Calculated properties

PBE+D3(BJ) predicts that a two-dimensional (2D) nanosheet of monoclinic Cl4 Mg1 Zn1 [C2/m] (1 monolayer) has an energy of formation of -1.54 eV per atom.
rev-vdW-DF2 predicts that a two-dimensional (2D) nanosheet of monoclinic Ge2 Se3 Sn2 Te1 [Pm] (1 monolayer) has an energy of formation of -0.24 eV per atom.
DFT-r2SCAN gives AlPO4 [P21] (remark: doubtful: it includes the strain energy of another functional's geometry) an energy of formation of -2.90 eV per atom. As measured, AlPO4 (P3221) has a formation enthalpy of -1734 kJ/mol (298.15 K, HF solution calorimetry of Juza et al.).
DFT-r2SCAN predicts that rhombohedral C1 Ge3 Si2 Sn2 [R3m] (remark: doubtful: it includes the strain energy of another functional's geometry) has an energy of formation of 0.28 eV per atom.
PET-OMAD-S (machine-learned potential) gives tetragonal zirconium silicon telluride (ZrSiTe) [P4/nmm] an energy of formation of -0.88 eV per atom.
LAK gives tetragonal magnesium germanium diphosphide (MgGeP2) [I-42d] (remark: doubtful: it includes the strain energy of another functional's geometry) an energy of formation of -0.42 eV per atom.
DFT (LDA) gives a two-dimensional (2D) nanosheet of monoclinic Ge5 S3 Se5 Sn3 [Pm] (1 monolayer) (remark: doubtful: it includes the strain energy of another functional's geometry) an energy of formation of -0.26 eV per atom.
DFT-PBE gives orthorhombic As1 In4 N2 Sb1 [Pmm2] an energy of formation of 0.22 eV per atom.
PBE+D3(BJ) gives a two-dimensional (2D) nanosheet of monoclinic Pt1 S3 Se1 Sn1 [Pm] (1 monolayer) an energy of formation of -0.38 eV per atom.
DFT (LDA) gives monoclinic Nb3 P4 Ta1 [C2] an energy of formation of -1.10 eV per atom.
r²SCAN+rVV10 gives Mg2CdAg3 [P-3m1] (remark: doubtful: it includes the strain energy of another functional's geometry) an energy of formation of -0.16 eV per atom.
PET-OMat-S (machine-learned potential) gives monoclinic Mo2 W5 [C2/m] an energy of formation of -0.01 eV per atom.
PET-OMat-S (machine-learned potential) predicts that Ni2InBi [Pmn21] has an energy of formation of 0.00 eV per atom.
PET-MAD-S 1.6 (machine-learned potential) gives hexagonal calcium magnesium silicide (CaMgSi) [P-6m2] (remark: doubtful: it relaxed to a cell whose proportions differ from the given one's by over 8%) an energy of formation of -0.29 eV per atom.
PBE+D3(BJ) gives orthorhombic As1 In3 P2 [C2221] an energy of formation of -0.19 eV per atom.
DFT (LDA) gives Au4CuAgSn6 [P3m1] (remark: doubtful: it includes the strain energy of another functional's geometry) an energy of formation of -0.15 eV per atom.
PET-MAD-S 1.6 (machine-learned potential) predicts that cubic As2 Mg3 P4 [P-43m] has an energy of formation of -0.15 eV per atom.
SevenNet-0+D3(BJ) (machine-learned potential) predicts that 4H-stannic sulfide has an energy of formation of -0.54 eV per atom. In experiments on SnS2 (P-3m1), the formation enthalpy is -150 kJ/mol (298 K, thermochemical tables).
LAK predicts that Li2TaNbO6 [R3] (remark: doubtful: it includes the strain energy of another functional's geometry) has an energy of formation of -2.91 eV per atom.
PET-OMAD-S (machine-learned potential) gives WTiC2 [R-3m] an energy of formation of -0.51 eV per atom.
SevenNet-0 (machine-learned potential) gives trigonal Ag2 Ba1 S2 [P-3m1] an energy of formation of -0.90 eV per atom.
DFT (LDA) gives monoclinic Al1 B3 Ga2 P6 [Cm] (remark: doubtful: it includes the strain energy of another functional's geometry) an energy of formation of -0.18 eV per atom.
DFT (LDA) predicts that rhombohedral Ba1 F4 Sr1 [R-3m] has an energy of formation of -4.29 eV per atom.
PBE+D3(BJ) predicts that trigonal As5 In6 Sb1 [P3m1] (remark: doubtful: it includes the strain energy of another functional's geometry) has an energy of formation of -0.14 eV per atom.
DFT-PBE predicts that HfO2 [P42/nmc] (remark: doubtful: it includes the strain energy of another functional's geometry) has an energy of formation of -3.40 eV per atom. As measured, HfO2 (phase not stated) has a formation enthalpy of -271.5 kcal/mol, or -3.924 eV/atom (298 K).
vdW-DF-C09 predicts that HfZrAs4 [Pmn21] (remark: doubtful: it includes the strain energy of another functional's geometry) has an energy of formation of -0.85 eV per atom.
LAK predicts that orthorhombic Ca1 O2 Pb1 [Pmma] (remark: doubtful: it includes the strain energy of another functional's geometry) has an energy of formation of -2.19 eV per atom.
PBEsol+D3(BJ) gives monoclinic Ge3 Si1 Sn2 [Cm] (remark: doubtful: it includes the strain energy of another functional's geometry) an energy of formation of 0.06 eV per atom.
DFT-PBE gives orthorhombic Ca1 Cd1 Pt2 Sr1 [Imm2] (remark: doubtful: it includes the strain energy of another functional's geometry) an energy of formation of -0.72 eV per atom.
DFT-PBE gives monoclinic Hf1 In3 Mg1 O12 Sc3 [C2] an energy of formation of -2.55 eV per atom.
DFT-r2SCAN gives Co2Cu [P2/m] (remark: doubtful: it includes the strain energy of another functional's geometry) an energy of formation of 0.11 eV per atom.
MS2 predicts that monoclinic Al3 As2 Ga1 In1 P3 [Pm] (remark: doubtful: it includes the strain energy of another functional's geometry) has an energy of formation of -0.52 eV per atom.